{"formula": "NdAlSiGe", "sg": "P3m1", "xc": "MACE-MPA-0 (machine-learned potential)", "formation enthalpy [eV atom⁻¹]": -0.48}
{"formula": "Sc2Au4ZnGa", "sg": "R-3m", "xc": "HISS", "calculated bandgap energy [eV]": 0.00}
{"formula": "TiMnO4", "sg": "P2/c", "case": "neutral titanium vacancy defect, 24-atom cell", "xc": "r2SCAN+rVV10", "remark": "not the ground state", "total spin moment per cell [μ_B]": 8, "highest spin magnetic moment among all atomic sites [μ_B]": 2.406}
{"formula": "ZrCu2Zn", "sg": "Fm-3m", "case": "(110) surface, 6.5 Å film", "xc": "r2SCAN+D3(BJ)", "vacuum work function [eV]": 4.03}
{"formula": "Ti3WRu4(11-20) surface", "sg": "R-3m", "case": "10.8 Å film", "xc": "WC", "remark": "doubtful: it includes the strain energy of another functional's geometry", "surface energy γ [J/m2]": 2.46}
{"formula": "alpha-cristobalite silicon dioxide(0 0 1) surface", "sg": "P41212", "case": "8.8 Å film", "xc": "BKS (force field)", "surface energy γ [J/m2]": 3.12, "expt.": "SiO2 (phase not stated): mean surface energy = 0.307 J/m² (silica)"}
{"formula": "Ti3Mo2Al2C3", "sg": "R3m", "case": "neutral aluminum vacancy defect (next to 6 Al and 6 Ti), 40-atom cell, from the pure elements", "xc": "DFT-r2SCAN", "defect formation enthalpy ΔHf [eV]": 3.18}
{"formula": "Zr4CN3", "sg": "P-1", "case": "neutral carbon-on-nitrogen antisite defect (site 3 of 3), 32-atom cell, from the pure elements", "xc": "PET-MAD-S 1.6 (machine-learned potential)", "defect formation enthalpy ΔHf [eV]": 1.51}
{"formula": "TiAuAl2", "sg": "P4/mmm", "case": "neutral titanium vacancy defect, 32-atom cell", "xc": "DFT-r2SCAN", "average outward displacement of the defect's nearest neighbors [Å]": -0.056, "largest displacement magnitude among host-lattice atoms [Å]": 0.084}
{"formula": "Nb2Ru3In", "sg": "P4/mmm", "case": "(110) surface, 9.0 Å film", "xc": "DFT-r2SCAN", "average DOS within approximately ±0.2 eV of the Fermi level [states/eV per atom]": 0.506}
{"formula": "Fe2RuSn3", "sg": "Imma", "xc": "DFT-PBEsol", "avg. distance from Ru to its 10 NNs [Å]": 2.691}
{"formula": "LaTiNbO6", "sg": "C2", "case": "N substituting for O (site 2 of 6), 1 in 24", "xc": "DFT-r2SCAN", "substitution energy E_sub [eV]": 5.62}
{"formula": "BiTe2Br4", "sg": "P-1", "xc": "r2SCAN+D3(BJ)", "unit-cell edge length a [Å]": 7.225, "cell parameter along the b axis [Å]": 7.684, "lattice constant c [Å]": 9.210, "expt.": "a = 7.26, b = 7.737, c = 9.018 Å (crystal structure analysis, on the paper's own axes)"}
{"formula": "BaMgS2", "sg": "Pnma", "case": "(100) surface, 10.7 Å film", "xc": "DFT-HSE06", "surface energy γ [J/m2]": 0.57}
{"formula": "Hf3Rh4In", "sg": "R-3m", "xc": "DFT-r2SCAN", "average DOS within approximately ±0.4 eV of the Fermi level [states/eV per atom]": 0.652}
{"formula": "MgZr2In", "sg": "I4/mmm", "case": "neutral interstitial nitrogen, 32-atom cell, from the pure elements", "xc": "DFT-HSE06", "remark": "doubtful: it includes the strain energy of another functional's geometry", "defect formation enthalpy ΔHf [eV]": -2.54}
{"formula": "Ni2Mo3O8", "sg": "P63mc", "case": "Li substituting for Ni (6-fold site), 1 in 4", "xc": "DFT-r2SCAN", "remark": "doubtful: the cells may differ in a second way, such as a distortion that only some of them made, so their differences needn't come from the stated change", "highest spin magnetic moment among all atomic sites [μ_B]": 1.687}
{"formula": "Sc2IrNiPt2", "sg": "C2/m", "xc": "BLYP", "remark": "doubtful: it includes the strain energy of another functional's geometry", "E_mix (ref. Sc2IrNi3 and Sc2IrPt3, both R-3m) [meV atom⁻¹]": -63.41}
{"formula": "PdPt2Sb2", "sg": "R-3m", "xc": "SG4", "average DOS within approximately ±0.2 eV of the Fermi level [states/eV per atom]": 0.370}
{"formula": "Ni6V6O19Cl2", "sg": "P1", "case": "close pair", "xc": "r2SCAN+rVV10", "total spin moment per cell [μ_B]": 14, "highest spin magnetic moment among all atomic sites [μ_B]": 1.675}
{"formula": "CoNiCu2(11-20) surface", "sg": "R-3m", "case": "6.2 Å film", "xc": "DFT-r2SCAN", "vacuum work function [eV]": 4.48}
{"formula": "ordered PtS0.4Se1.2Te0.4", "sg": "P1", "case": "bismuth dopant on a tellurium site (site 1 of 2), 1 in 4", "xc": "HLE17", "average DOS within approximately ±0.4 eV of the Fermi level [states/eV per atom]": 0.292}
{"formula": "Sc3Zn4Sn2", "sg": "P-62m", "xc": "DFT-HSE06", "bulk modulus B [GPa]": 82}
{"formula": "Zr2AgIn(1 1 0) surface", "sg": "P4/mmm", "case": "4.4 Å film", "xc": "DFT-PBEsol", "average DOS within approximately ±0.2 eV of the Fermi level [states/eV per atom]": 1.565}
{"formula": "PdTl2Cl6(1 1 1) surface", "sg": "Fm-3m", "case": "11.2 Å film", "xc": "DFT (LDA)", "remark": "doubtful: it includes the strain energy of another functional's geometry", "surface energy γ [J/m2]": 0.12}
{"formula": "Ti3Pt2NiSi3", "sg": "P3m1", "case": "gold dopant on a platinum site (site 1 of 2), 1 in 8", "xc": "mBJ", "calculated largest eigenvalue gap in the neighborhood of the Fermi level [eV]": 0.910, "calculated highest occupied to lowest unoccupied eigenvalue gap [eV]": 0.000}
{"formula": "ordered W0.75Mo0.25Se2", "sg": "P-6m2", "case": "tellurium dopant on a selenium site (site 4 of 4), 1 in 24", "xc": "DFT-r2SCAN", "remark": "doubtful: it includes the strain energy of another functional's geometry", "substitution energy E_sub [eV]": 0.89}
{"formula": "Ti3Ir2NiGa3(10-10) surface", "sg": "P-62m", "case": "6.1 Å film", "xc": "r2SCAN+rVV10", "vacuum work function [eV]": 4.52}
{"formula": "chalcopyrite CuBSe2", "sg": "I-42d", "case": "titanium dopant on a copper site, 1 in 8", "xc": "BEEF-vdW", "remark": "doubtful", "calculated largest eigenvalue gap in the neighborhood of the Fermi level [eV]": 0.735}
{"formula": "Mn2Pd6Ag(0 0 1) surface", "sg": "C2/m", "case": "7.8 Å film", "xc": "HSE03", "remark": "not the ground state", "net magnetic moment μ [μ_B/atom]": 1.11}
{"formula": "Ag2CuAl2", "sg": "R-3m", "xc": "DFT-HSE06", "average DOS within approximately ±0.4 eV of the Fermi level [states/eV per atom]": 0.253}
{"formula": "Sr6TeS4Se", "sg": "C2/m", "xc": "BEEF-vdW", "hole conductivity effective mass (directional harmonic mean) [mₑ]": 0.545}